First-principles data

Experimentally, unstrained SrHfO3 (cubic perovskite, Pm-3m) has a band gap of 6.1 eV. According to HSE06, strontium hafnate (Cmcm) (+3% (010) biaxial strain, out-of-plane dimension fixed) has a computed bandgap of 5.37 eV.
At the HSE06+D3(BJ) level, BiSbSTeSe (Cm) ((100) biaxial strain, ε = +2%) shows a computed bandgap of 0.57 eV.
According to vdW-DF-C09, Mo2TiSiC4 (P3m1) has a computed bandgap of 0.00 eV.
At the B1WC level, Zn2BeTe3 (Cmc21) shows a computed bandgap of 2.71 eV.
In the lab, unstrained ZnS (4H, P63mc) shows a band gap of 3.85 eV. At the PBEsol level, 4H-ZnS (P63mc) (+1.6% uniaxial strain along [0001]) shows a computed bandgap of 2.03 eV.
According to TASK, ZnAu2SiS4 (Pmn21) has a computed bandgap of 2.61 eV.
At the HSE06 level, RuW4 (I4/mmm) shows a computed bandgap of 0.00 eV.
According to GW (G0W0 from r²SCAN), titanium nitride bromide (R-3m) has a computed bandgap of 1.59 eV.
At the mBJ level, CsN3 (R-3m) shows a computed bandgap of 5.63 eV.
Experimentally, NiP2 (C2/c) has a band gap of 0.5 eV (monoclinic, polycrystal, thermal gap, extrapolated to 0 K, resistivity versus temperature). According to HSE06, monoclinic nickel diphosphide (remark: doubtful: the step to a band edge, which was taken from another method's bands, may not hold here) has a computed bandgap of 1.04 eV.
According to AM05, aluminium niobate (I41md) (lattice parameters set to GaNbO4 values) has a computed bandgap of 1.97 eV.
At the WC level, ZnBeS2 (P3m1) (-3% strain along the [1-100] axis, no transverse cell relaxation) shows a computed bandgap of 2.66 eV.
In the lab, Al2GaN3 (alloy, P63mc) shows a band gap of 4.87 eV (film, optical transmittance and reflectance). According to DD-r²SCANH, Al2GaN3 (P3m1) (+2% (0001) biaxial strain, out-of-plane dimension fixed) has a computed bandgap of 4.73 eV.
At the LAK level, TaIrNiZn (I-4m2) shows a computed bandgap of 0.00 eV.
At the PBEsol level, 2H-cuprous aluminate (4 GPa) shows a computed bandgap of 2.04 eV.
At the HSE06 level, ordered Mg0.2Hg0.2Zn0.6S (R3m) shows a computed bandgap of 1.99 eV.
At the vdW-DF2 level, HgSn3Pb2Se6 (Cm) (lattice parameters set to Pb2Sn3HgS6 values) (remark: doubtful: the gap is so narrow that the bands may be crossed or inverted) shows a computed bandgap of 0.12 eV.
At the HSE06 level, GaPdBaSi2 (I4mm) shows a computed bandgap of 0.00 eV.
According to B3PW91, Mg5SrP4 (P-3m1) has a computed bandgap of 2.33 eV.
In experiments on Bi2GeO5 (orthorhombic, Cmc21), the optical gap is 3.35 eV (powder, nanostructure, from absorption edge near 370 nm, nanosheet microflowers, UV-vis diffuse reflectance). According to LC-ωPBE, Bi2GeO5 (Cmc21) has a computed bandgap of 8.66 eV.
According to vdW-DF2, PbB2GeO6 (R-3) has a computed bandgap of 2.86 eV.
According to PBEsol, Zn3Mg3SiO8 (C2/m) has a computed bandgap of 2.23 eV.
According to HSE06, Sn7S2SeTe4 (R3m) (lattice parameters set to Ge7S2SeTe4 values) has a computed bandgap of 0.00 eV.
According to HSE06, PtWV6 (I4/mmm) has a computed bandgap of 0.00 eV.
According to r²SCAN+rVV10, AlSiTe3 (P-31m) has a computed bandgap of 1.39 eV.
At the GLLB-SC level, Ge3Si (R3m) (+2% biaxial strain in the (0001) plane) shows a computed bandgap of 0.26 eV.
At the HSE12s level, GeZr4S3Se7 (P3m1) (lattice parameters set to HfZr4S3Se7 values) shows a computed bandgap of 0.33 eV.
According to r2SCAN, CuBaBSe3 (C2/m) (6 GPa) has a computed bandgap of 0.72 eV.
According to HSE06, Cd3ZnSe3Te (Cm) (-1.5% uniaxial strain along [100]) has a computed bandgap of 1.38 eV.
In the lab, unstrained InSb (sphalerite, F-43m) shows a band gap of 0.18 eV (at Γ). At the HSE12 level, wurtzite indium(III) antimonide (+4.5% [0001]/[1-100] shear strain) shows a computed bandgap of 0.53 eV.
In experiments on MgGeN2 (Pna21), the band gap is 4.28 eV (film, optical transmittance). At the PBE0 level, magnesium germanium nitride (P3m1) shows a computed bandgap of 2.18 eV.
At the HISS+SOC level, AlSr2O3H (I4mm) ((110) biaxial strain, ε = +3%) shows a computed bandgap of 5.89 eV.